Computed values

Calculations on Al4As3Sb (P-43m) with DFT-LDA yield a conduction-band effective mass of 0.17 mₑ.
With GGA-PBE, we obtain for a neutral P-site vacancy (next to 6 Os and 3 Ti) in OsPTi (P31m) (supercell size: 27 atoms, reference: pure elements) (remark: doubtful: it includes the strain energy of another functional's geometry) a formation enthalpy of 1.12 eV.
With HSE, we obtain for a sheet of BiSb3Te6 a VBM depth below vacuum of 5.27 eV.
Calculations on Ba2NbO6Ti (P4/mmm) with GGA-PBEsol yield an average DOS within approximately ±0.4 eV of the Fermi level of 0.214 states/eV per atom.
Calculations on AsBr3Ca3 (Pm-3m) with PET-OMat-S (machine-learned potential) yield a polycrystalline longitudinal sound velocity of 4.397 km s⁻¹, a vt (polycrystal) of 2.625 km s⁻¹ and an elastic-constant Debye temperature TD of 277.4 K.
Calculations on Te substituting for As in As4In5P (I-4) (Te doping level: 8.33%) with GGA-PBEsol yield a cell length a of 9.632 Å, a unit-cell edge length c of 6.101 Å, a ⟨d⟩ from the doped site to its 4 NNs of 2.882 Å and a change in cell volume per atom of 2.503 %.
With PBEsol+D3(BJ), we obtain for the (100) O4SiSn surface (P-42_1m) (film 6.8 angstroms in thickness) a calculated minimum direct energy gap of 2.160 eV.
Calculations on PbSeSn4Te4 (I4mm) with GGA-PBE yield a formation enthalpy of -0.32 eV/atom.
Calculations on a (010) film of NiSi (about 10 Å thick) with GGA-PBEsol yield a cell length a of 2.966 Å, a b-axis lattice constant of 4.686 Å, a mean nearest-neighbor separation of 2.311 Å and an out-of-plane distance between the outermost atoms of 8.133 Å.
With rSCAN, we obtain for a sheet of Se2Te2TiZr (remark: doubtful) a WF of 5.16 eV.
Calculations on InN3ScY (I4mm) with PET-MAD-S 1.6 (machine-learned potential) yield a bulk modulus B of 176 GPa.
Calculations on SiSn (P6_3mc) with GGA-PBEsol yield a cell length a of 4.223 Å, a unit-cell edge length c of 6.962 Å, a mass density of 4.533 g/cm³, a mean nearest-neighbor separation of 2.591 Å and a mean nearest-neighbour (NN) distance of tin for a coordination number of 4 of 2.594 Å.
With GGA-PBEsol, we obtain for AlBrCl5Cs2In (I4mm) a maximum phonon frequency at Γ (simulation cell) of 326.3 cm^-1 and a formation energy referenced to the Fm-3m phases of Cs2InAlBr6 and Cs2InAlCl6 of 1.228 meV atom⁻¹.
Calculations on molybdenum dichloride dioxide (Pmc2_1) with HSE06@PBE yield a calculated band gap of 3.43 eV.
Calculations on SrAg2AlSb (I4mm) with PET-OMat-S (machine-learned potential) yield a wavenumber of the lowest-lying optical phonon at the Brillouin zone centre (negative if imaginary) of 58.04 cm^-1.
With PBE+D3(BJ), we obtain for a (110) film of sodium iodide (≈11-Å-thick layer) an electron affinity of 2.35 eV.
With PBE+D3(BJ), we obtain for the (0001) trigonal tellurium surface (film 13.9 angstroms in thickness) a surface energy of 0.77 J/m2.
With revPBE, we obtain for Al3As3Ga2P2 (Cm) a formation enthalpy of -0.48 eV/atom.
With WC, we obtain for a neutral W-site vacancy in HfNbO8W2 (P2/m) (supercell size: 24 atoms, reference: pure elements) (remark: doubtful: it includes the strain energy of another functional's geometry) a formation enthalpy of 0.98 eV.
Calculations on a neutral Al vacancy in WAlBi (I4mm) (27-atom cell) with AM05 yield an average DOS within approximately ±0.4 eV of the Fermi level of 0.468 states/eV per atom.
Calculations on a neutral Mg-site vacancy (6-fold site) in magnesium antimonide (P-3m1) (supercell of 30 atoms) with GGA-PBEsol (remark: doubtful) yield a total magnetization of the cell of 0.137 μB and a largest on-site spin moment of 0.011 μB.
Calculations on the (110) surface of AlSb (F-43m) (6.5 Å film) with HSE yield a VBM depth below vacuum of 5.32 eV. When it is measured, the ionisation energy is 5.22 eV ((110) face).
Calculations on the (11-20) AlAsInP surface (P3m1) (film 8.1 angstroms in thickness) with PBE+D3(BJ) yield a calculated band gap of 1.48 eV.
Calculations on the (0001) alpha-quartz silica surface (film 9.1 angstroms in thickness) with HSE06@PBE yield a calculated band gap of 5.63 eV. As measured, bulk SiO2 (quartz, P3121) has a band gap of 9.0 eV (approximate).